Computed values

DFT-r2SCAN run on half-Heusler MgCuSn finished: formation energy = -0.19 eV/atom
DFT-r2SCAN run on YPtSb (Pnma) finished: computed band gap = 0.00 eV [lab value: YPtSb (F-43m): band gap 0.16 eV (high-temperature resistivity)]
DFT-r2SCAN run on Mg6Cd2Sn (P-62m) finished: density = 4.11 g/cm³, cohesive energy = 1.83 eV/atom, states at Fermi level = 0.341 per eV per atom
r2SCAN+rVV10 run on 4H-PbI2 finished: formation energy = -0.73 eV/atom [lab value: PbI2 (P-3m1): formation enthalpy -0.6038 eV/atom (298 K)]